Simulation summary

With revPBE, we obtain for AuCoSe2 in R3m an electronic density of states near the Fermi level (within about 0.2 eV) of 0.884 states/eV per atom and a mean magnitude of the group velocity on the Fermi surface of 3.444 10⁵ m/s.

Calculations on alpha-PbO2-type tin dioxide (-0.75% strain applied along the [100] axis) with rigid-ion Morse (force field) yield a mean atomic volume of 11.8 Å³/atom. Experimentally, unstrained SnO2 (P42/mnm) has a volume of 11.92 Å³/atom (diffraction).